Calculated properties

| Crystal | Space group | System | experiment | Method | Atomic volume [Å³/atom] |
|---|---|---|---|---|---|
| chalcopyrite CuGaSe2 | - | (001)-plane biaxial strain: +1.5% | unstrained CuGaSe2 (I-42d): volume 21.76 Å³/atom (293 K, diffraction) | DFT (LDA) | 21 |
| TaMo | Pm-3m, cubic | (111)-plane biaxial strain: +1.5% | - | revPBE | 17 |